Simulation summary

Compound, Symmetry, System, Functional, Remark, Result, experiment
CaLu2HfO4F4, I-4, -, DFT-r2SCAN, -, formation energy -3.99 eV per atom, -
dibarium ferrite, Pmma, -, r²SCAN+U, -, density 5.83 g/cm³, -
GdIrSn, P-62m, -, DFT-r2SCAN, -, density 12.08 g/cm³; cohesive energy 5.67 eV/atom; states at Fermi level 0.54 per eV per atom, -
magnesium fluorosilicate, P312, -, DD-r²SCANH, -, excess of the least direct gap over the band gap by DD-r2SCANH 0.00 eV, -
La8Ru3I4, R-3m, -, r²SCAN+rVV10, -, density 6.47 g/cm³; cohesive energy 4.88 eV/atom; states at Fermi level 0.532 per eV per atom, -
SrCrO2, P4/mmm, -, DFT-HSE06, -, theoretical least direct gap 2.52 eV, -
Eu2CuBe3Ge4, P-4m2, -, DFT-r2SCAN, -, theoretical band gap 0.00 eV, -
HfSeS, R3m, -, DFT (LDA), -, magnetic moment 0.00 μB per atom, -
UFeNiRh4, P4/mmm, -, DFT-PBE, -, magnetic moment 0.58 μB per atom, -
TlCu2NbS4, Ama2, "gap: HSE06, wavelength: 470, thickness: 500", "an independent-particle absorption spectrum (r²SCAN+rVV10, shifted to HSE06's gap)", -, theoretical height of the onset of absorption above the band gap 0.29 eV; refractive index at 470 nm 3.26; birefringence at 470 nm 0.257, -
Hg3Re2O8S2, I213, -, DFT-HSE06, -, magnetic moment 0.00 μB per atom, -
Ta4RhB4, C2/m, -, DFT-PBE, -, formation energy -0.74 eV per atom, -
Lu3AlO, Pm-3m, -, DFT-PBE, -, formation energy -1.25 eV per atom, -
I6BrCl, P1, -, HSE06+D3, -, magnetic moment 0.00 μB per atom, -
iridium heptafluoride, Aea2, -, DFT-r2SCAN, -, volume 14.8 Å³ per atom, -
Fe4BN5, I-4, -, DFT-r2SCAN, -, volume 9.7 Å³ per atom, -
Ni2FeCl7, P1, -, r²SCAN+rVV10, -, magnetic moment 0.40 μB per atom, -
cubic perovskite SrTaO3, Pm-3m, V_O^0 center, DFT-r2SCAN, -, energy of a vacancy of the most electronegative element 5.86 eV; change of the net moment by a vacancy 0.00 μB, -
CeIr2Sn2, P4/nmm, -, DFT-r2SCAN, -, largest atomic moment 0.98 μB; magnetisation 0.00 T; size of the spin polarisation at Fermi level 0.0 %; lead of parallel spins over the best other order 0.0 meV per magnetic atom, -
demicheleite-(I) (BiSI), Pnma, -, DD-r²SCANH with spin-orbit coupling, -, theoretical band gap 1.86 eV, "band gap = 1.5 eV (powder, room-temperature diffuse reflectance)"
TlRhTe2, R-3m, no spin, DFT-r2SCAN, -, bulk modulus 45 GPa, -
SrNi3, R-3m, -, DFT-r2SCAN, the magnetic order is undecided, magnetic moment 0.22 μB per atom, -
CaCdF4, P4/mmm, "ion: F, by: vacancy", the learned potential PET-MAD (on structures that it relaxed and DFT didn't), -, "migration barrier for F by vacancies, by a learned potential 0.23 eV; migration barrier for F by vacancies in all three directions, by a learned potential 0.31 eV", -
Ni2(BO3)(NO3), R32, -, r²SCAN+U, -, magnetic moment 0.00 μB per atom, -